Simulation summary

A (10-10)-oriented surface of Cd₂ZnSe₃ in P31m (12.6 Å thick film) was studied in HSE06, where its calculated bandgap energy equals 2.4 eV. In the lab, bulk Cd2ZnSe3 (alloy, P63mc) shows a band gap of 1.99 eV (295 K, photoluminescence).
Within PBEsol+DMFT, Mn₂ReCdGe₂ in Cccm is found to have a calculated bandgap energy of 0.0 eV.
ordered K₂Na₀.₅Li₀.₅P in C2/m was studied in HSE06, where its calculated bandgap energy equals 1.2 eV.
The (110) surface of V2Cr2GaSe8 in Imm2 (5.0 Å film) was studied in HSEsol, where its calculated bandgap energy equals 0.8 eV.
Within LDA, La₂NiAl₄Ge₂ in I4/mmm is found to have a calculated bandgap energy of 0.0 eV.
Within HISS, BaTeS₃ in Pnma is found to have a calculated bandgap energy of 3.1 eV.
Within RS-DDH, ordered SrHf₀.₅Zr₀.₅O₃ in I4/m is found to have a calculated bandgap energy of 5.9 eV.
La₂Au₄Ag₃ in Fmmm was studied in HSE12, where its calculated bandgap energy equals 0.0 eV.
Within PBEsol, a (10-11)-oriented surface of TaCo₆Si₆ in P6/mmm (3.6 Å thick film) is found to have a calculated bandgap energy of 0.0 eV.
Zr₆VGa₂ in P-62m was studied in HSE06, where its calculated bandgap energy equals 0.0 eV.
A (110)-oriented surface of chalcopyrite lithium aluminum telluride (15.7 Å thick film) was studied in HSE06, where its calculated bandgap energy equals 2.9 eV.
Within HSE06, a (010)-oriented surface of Si₂CGe in Cm (10.0 Å thick film) is found to have a calculated bandgap energy of 1.1 eV.
The (010) surface of Sc3InGaN5 in Imm2 (4.5 Å film) was studied in r²SCAN, where its calculated bandgap energy equals 1.6 eV.
ordered Cs₀.₂₅Rb₀.₇₅F₂ in Immm was studied in HISS+SOC, where its calculated bandgap energy equals 0.0 eV.
Within HSE06, a sheet of Sn2Te3 in R-3m (3 layers) is found to have a calculated bandgap energy of 0.0 eV.
A (001)-oriented surface of Ba₃CaMg in Cmcm (6.2 Å thick film) was studied in HSE06, where its calculated bandgap energy equals 0.0 eV.
Within MS-PBEl, the (001) surface of Ca4IrPt in C2/c (5.2 Å film) is found to have a calculated bandgap energy of 0.0 eV.
Within MS1, the (100) surface of SrRuP in P4/nmm (10.0 Å film) is found to have a calculated bandgap energy of 0.0 eV.
Within HSE06, Fe₂Co₃Ir₇ in Cmmm is found to have a calculated bandgap energy of 0.0 eV.
Within HSEsol, a (100)-oriented surface of Hf₃CoGe₂ in Pnma (15.8 Å thick film) is found to have a calculated bandgap energy of 0.0 eV.
Within PBEsol, the (100) surface of Ca2CdSbBi in Cmc21 (4.7 Å film) is found to have a calculated bandgap energy of 0.7 eV.
Within HSE06, a (001)-oriented surface of BaIrIn₂ in Cmcm (8.1 Å thick film) is found to have a calculated bandgap energy of 0.0 eV.
NaTcCl₆ in R-3m was studied in HSE06 (remark: doubtful), where its calculated bandgap energy equals 1.6 eV.
Within HSE06, a slab cut parallel to the (101) plane of Sr₆Sb₃O₂ (roughly 15 angstroms thick, using the ordered phase's crystallographic axes, outermost oxygen atoms replaced by sulfur) is found to have a calculated bandgap energy of 0.0 eV.
Within HISS, a (11-20)-oriented surface of RbHgTlCl₆ in P312 (10.2 Å thick film) is found to have a calculated bandgap energy of 3.9 eV.
Within HISS, a (100)-oriented surface of K₂PtSb₂ in Cmcm (10.3 Å thick film) (remark: doubtful: the cells may differ in a second way, such as a distortion that only some of them made, so their differences needn't come from the stated change) is found to have a calculated bandgap energy of 0.2 eV.
Within PBEsol, TiMo₃ in Fm-3m is found to have a calculated bandgap energy of 0.0 eV.
BaAu₂InSn in P4/nmm was studied in r²SCAN+SOC, where its calculated bandgap energy equals 0.0 eV.
Within HSE06, a (101)-oriented surface of Nb₂MoGa₂ in P4/mbm (6.2 Å thick film) is found to have a calculated bandgap energy of 0.0 eV.
Within HSE06, the (10-10) surface of LaNiAl4Ge2 in R-3m (3.6 Å film) is found to have a calculated bandgap energy of 0.0 eV.
A slab cut parallel to the (110) plane of Zr₃AlN (approximately 10 Å thick, with In on the outermost Al sites) was studied in HISS, where its calculated bandgap energy equals 0.0 eV.
Within WC, Ti₃S in Cmcm is found to have a calculated bandgap energy of 0.0 eV. In experiments on Ti3S (phase not stated), the band gap is 0 eV (metallic, no gap).